Computed values

We ran DFT-HSE06 on ZnCdMg2S4 (space group Cm, no. 8) (at 3 GPa) and found that its calculated band gap is 3.4 eV. When Ca4TeSF4 (space group Cmmm, no. 65) (+1.2% uniaxial strain along [010]) is calculated with B3PW91, the calculated smallest direct gap is 4.014 eV and the median energy of the optical transitions is 7.240 eV. When Ga4B2As5Sb (space group P3m1) is calculated with BEEF-vdW, the shear modulus (Hill average) is 41.17 GPa, the Young's modulus (Hill average) is 102.0 GPa, the elastic constant C11 is 119.6 GPa, the elastic constant C12 is 36.58 GPa, the elastic constant C13 is 29.35 GPa and the elastic constant C33 is 157.0 GPa. When Sr2HfPtO6 (space group C2/m) (at 5 GPa) is calculated with DFT-r2SCAN (remark: doubtful), the hole mass (harmonic mean over directions) is 2.910 m_e. When CsKI2O6 (space group Pm) (-0.75% biaxial strain in the (001) plane) is calculated with DFT-HSE06, the longest distance from K to its first shell of neighbours is 3.763 Å and the strain normal to the (001) plane is 0.631 %. When Ca3AsClBr2 (space group P4/mmm, no. 123) is calculated with DFT-r2SCAN, the volume is 29 Å³ per atom. When Sn2CdPbS4 (space group P2/m, no. 10) is calculated with SCAN, the volume is 24 Å³ per atom. When LiLa2FeO6 (space group R-3) (+1.5% uniaxial strain along [0001]) is calculated with DFT-HSE06 (remark: not the ground state), the net magnetic moment is 0.3 μB per atom. When Ga2Pd4CdMg (space group P4/mmm, no. 123) is calculated with r2SCAN+rVV10, the density of states within about 0.2 eV of the Fermi level is 0.367 states/eV per atom. We ran DFT-PBEsol on PbPd7 (space group Fm-3m, no. 225) (on the lattice of Ag7Pb) and found that its Poisson's ratio (Hill average) is 0.370, its longitudinal speed of sound in a polycrystal is 3.000 km/s, its transverse speed of sound in a polycrystal is 1.361 km/s and its elastic Debye temperature is 174.8 K. We ran HSE12s on AuNb8 (space group I4/mmm, no. 139) (+2% biaxial strain in the (001) plane) and found that its calculated band gap is 0.0 eV. When C8H10N2 (space group P21/c, no. 14) is calculated with HSE06+D3(BJ), the calculated band gap is 7.8 eV. We ran EAM (force field) on Co7Ta (space group Fm-3m, no. 225) and found that its lowest optical phonon at the zone centre (negative if imaginary) is 107.6 cm⁻¹. We ran DFT-r2SCAN on Co2LaSiN (space group Cmcm, no. 63) and found that its density is 7.188 g/cm³, its mean distance to the nearest neighbour is 2.086 Å, its lattice constant a is 3.782 Å, its lattice constant b is 10.84 Å, its lattice constant c is 6.736 Å and its mean distance from the Co site to its first shell of neighbours is 1.817 Å. When MgLaNi2Al2 (space group P-3m1) is calculated with MACE-MPA-0 (machine-learned potential), the shear modulus (Hill average) is 36.91 GPa, the Young's modulus (Hill average) is 93.73 GPa, the elastic constant C11 is 145.2 GPa, the elastic constant C12 is 56.90 GPa, the elastic constant C13 is 34.98 GPa and the elastic constant C33 is 90.65 GPa. When Cu2Fe3 (space group P-3m1, no. 164) is calculated with DFT-PBEsol, the density of states within about 0.2 eV of the Fermi level is 0.811 states/eV per atom, the spin polarisation near the Fermi level is -71.98 %, the largest spin moment on one atom is 2.667 μB, the magnetocrystalline anisotropy per volume (positive for an easy axis) is -0.332 MJ/m³ and the orbital moment of the most magnetic element is 0.067 μB. When tetragonal Mo5Si3 (space group I4/mcm, no. 140) (at 4 GPa) is calculated with PET-OMat-S (machine-learned potential), the volume is 14 Å³ per atom. Measurements on Mo5Si3 (I4/mcm) at ambient pressure find a volume of 14.17 Å³/atom (diffraction). When WKCsBr6 (space group F-43m, no. 216) is calculated with DFT-HSE06 (remark: doubtful: a missing or small moment may come from starting with too little spin, or none), the density of states within about 0.2 eV of the Fermi level is 1.057 states/eV per atom. We ran DFT-HSE06 on Co2O3 (space group Ia-3, no. 206) and found that its calculated smallest direct gap is 3.011 eV. We ran r2SCAN+D3(BJ) on Ga2Se3S2 (space group Cm, no. 8) and found that its mean distance from the Ga site to its 4 nearest neighbours is 2.381 Å. When Ni5Pd2Fe2 (space group C2/m, no. 12) is calculated with DFT-HSE06, the calculated band gap is 0.0 eV. When Al6NiPtTi4 (space group Imm2, no. 44) (+1% biaxial strain in the (001) plane) is calculated with DFT-r2SCAN, the lattice constant a is 3.926 Å, the lattice constant b is 3.945 Å, the lattice constant c is 23.58 Å, the density is 5.520 g/cm³, the mean distance to the nearest neighbour is 2.720 Å and the shortest distance from Ti to its first shell of neighbours is 2.684 Å. We ran DFT-PBEsol on AlCo3Rh3Ta (space group Amm2, no. 38) and found that its density of states within about 0.2 eV of the Fermi level is 0.943 states/eV per atom, its shear modulus (Hill average) is 102.4 GPa, its Young's modulus (Hill average) is 271.0 GPa, its Poisson's ratio (Hill average) is 0.323, its longitudinal speed of sound in a polycrystal is 5.877 km/s and its transverse speed of sound in a polycrystal is 3.005 km/s. We ran DFT-PBEsol on NaAs3O4I2 (space group Amm2, no. 38) and found that its mean electron effective mass is 0.25 electron masses. When AlPt2Ti (space group P4/mmm, no. 123) is calculated with HISS, the elastic Debye temperature is 374.4 K. We ran DFT-r2SCAN on Ag3Ge (space group P63/mmc, no. 194) and found that its density of states within about 0.2 eV of the Fermi level is 0.256 states/eV per atom. When hcp Co (space group P63/mmc, no. 194) (-2.4% uniaxial strain along [1-100], other dimensions held) is calculated with TM, the net magnetic moment is 1.6 μB per atom. Experiment gives unstrained Co (hcp, P63/mmc) a saturation moment per atom of 1.7 μB. When Ga2In3As5 (space group I-4m2, no. 119) is calculated with DFT-PBEsol, the volume is 26 Å³ per atom. When IrCs2F6 (space group Fm-3m, no. 225) (+3% biaxial strain in the (111) plane) is calculated with DFT-r2SCAN, the net magnetic moment is 0.1 μB per atom. We ran PET-OMat-S (machine-learned potential) on FeCo6Ge (space group P-6m2) and found that its elastic constant C44 is 71.56 GPa, its Poisson's ratio (Hill average) is 0.212, its longitudinal speed of sound in a polycrystal is 5.080 km/s, its transverse speed of sound in a polycrystal is 3.071 km/s and its elastic Debye temperature is 454.2 K. When SnThSe3 (space group P21/m, no. 11) is calculated with DFT-r2SCAN, the calculated smallest direct gap is 1.123 eV. When Y2Si2O7 (space group P21/m, no. 11) (+2.25% shear strain between [001] and [010]) is calculated with DFT-PBEsol, the mean electron effective mass is 0.47 electron masses.